Calculated properties

Formula, Space group, System, Functional, Remark, Result, experiment
orthorhombic Ga10HfMn2Sr, "Pmmm, No. 47", under biaxial strain of -1.2% in the (001) plane, LDA, -, lattice constant a 4.086 Å; lattice constant b 6.647 Å; lattice constant c 8.351 Å; density 7.857 g/cm³; mean distance to the nearest neighbour 2.535 Å; shortest distance from Mn to its first shell of neighbours 2.392 Å, -
rhombohedral InO3Sc, "R3c, No. 161", -, RPBE, without LO-TO splitting, highest zone-center phonon frequency 589 cm-1, -
orthorhombic Br2F2Sn, "Cmmm, No. 65", cell parameters taken from TiF2Br2, PBE+D3(BJ), -, mean distance to the nearest neighbour 2.163 Å; mean distance from the Sn site to its 4 nearest neighbours 1.952 Å, -
rhombohedral ordered In0.5Ga0.5Te, "R3m, No. 160", -, PBE+D3, -, volume 34.1 Å³/atom, -
cubic PtSiTa, "F-43m, No. 216", -, PBEsol, -, formation energy -0.32 eV/atom, -
trigonal ordered CdS0.5Te0.5, "P3m1, No. 156", -, PBEsol, -, volume 29.2 Å³/atom, -
InS, -, 2D sheet, PBE+D2, -, electron affinity 4.34 eV, -
orthorhombic HfO8Ti2Zr, "Amm2, No. 38", -, PBE, -, lattice constant a 3.512 Å; lattice constant b 7.012 Å; lattice constant c 10.55 Å; density 6.308 g/cm³; mean distance to the nearest neighbour 1.985 Å, -
Ruddlesden-Popper Sr2TiO4, I4/mmm, -, r²SCAN, -, volume 13.6 Å³/atom, volume 13.58 Å³/atom (diffraction)
Al4P3As, Pmm2, -, LDA, -, static dielectric constant 10.7, -
CdHgZn2S4, P3m1, -, PET-OMAD-S (machine-learned potential), -, bulk modulus 66 GPa, -
trigonal ordered Mg0.5Zn0.5Se, "P3m1, No. 156", +1% axial strain along [1-100] at fixed cross-section, PBE, -, mean distance to the nearest neighbour 2.519 Å; shortest distance from Se to its first shell of neighbours 2.491 Å; longest distance from Se to its first shell of neighbours 2.615 Å, -
PdRuSi, Amm2, -, PET-OMat-S (machine-learned potential), -, lowest optical phonon at the zone centre (negative if imaginary) 45.69 cm⁻¹, -
orthorhombic Hg3SSeTe, "Imm2, No. 44", -, PET-OMAD-S (machine-learned potential), -, shear modulus (Hill average) 11.42 GPa; Young's modulus (Hill average) 31.77 GPa; Poisson's ratio (Hill average) 0.391; longitudinal speed of sound in a polycrystal 2.840 km/s; transverse speed of sound in a polycrystal 1.203 km/s; elastic Debye temperature 131.1 K, -
orthorhombic B2MnW2, "Pbam, No. 55", -, PBE, -, net magnetic moment 0.00 μB/atom, -
hexagonal GeNi3Pd3Si2, "P-6, No. 174", under biaxial strain of -2% in the (0001) plane, PBEsol, doubtful, energy relative to the unstrained cell 4.969 meV/atom, -
orthorhombic CaIPSr, "Pmm2, No. 25", -, PBEsol, doubtful, static dielectric constant 9.6, -
alpha-O7P2Sn2, -, under biaxial strain of -1.5% in the (001) plane, HSE06@PBE, -, computed smallest direct gap 4.244 eV, -
monoclinic AlB3N4, "Pm, No. 6", shear strain of +5.4% between the [100] and [010] directions, LDA, -, mean electron effective mass 0.62 m_e, -
orthorhombic Mg2O6SiZr, "Pmm2, No. 25", -, PBEsol, -, volume 11.9 Å³/atom, -
cubic Al3Mn, "Pm-3m, No. 221", -, PBEsol, without LO-TO splitting, highest zone-center phonon frequency 384 cm-1, -
K3BrI2, P4/mmm, -, HSE06@PBE, -, computed smallest direct gap 4.519 eV, -
Pb3CdSn2S6, Cmmm, -, r²SCAN, -, lattice constant a 5.876 Å; lattice constant b 17.41 Å; lattice constant c 5.874 Å; density 6.432 g/cm³; mean distance to the nearest neighbour 2.810 Å, -
WMoO5, I4mm, -, PBEsol, -, computed band gap 0.00 eV, -
LiAlS2, P3m1, -, PBE, -, mean electron effective mass 0.27 m_e, -
hcp Ag, "P63/mmc, No. 194", -, PBEsol, -, density of states within about 0.2 eV of the Fermi level 0.291 states/eV per atom; mean Fermi velocity 12.81 10⁵ m/s, -
monoclinic GaIn2N3, "Pm, No. 6", "ε_[010] = +2.4%, uniaxial", PBEsol, -, "energy relative to the unstrained cell 4.038 meV/atom; uniaxial stress, positive in tension 3.894 GPa", -
monoclinic C2N2NbTa7, "Pm, No. 6", under biaxial strain of -3.6% in the (010) plane, r²SCAN, -, volume 13.0 Å³/atom, -
zinc-blende GaAs, F-43m, -, MS2, -, volume 23.0 Å³/atom, volume 22.59 Å³/atom (diffraction)
NaCl-type SeY, -, at a pressure of 4 GPa, LDA (VWN), -, density of states within about 0.2 eV of the Fermi level 0.469 states/eV per atom; mean Fermi velocity 8.853 10⁵ m/s, -
LiAuS2, Pnnm, -, LDA, -, lowest optical phonon at the zone centre (negative if imaginary) 12.46 cm⁻¹, -
monoclinic PtS4Zr, "P2/m, No. 10", -, GW (G0W0@PBE), -, computed smallest direct gap 1.395 eV, -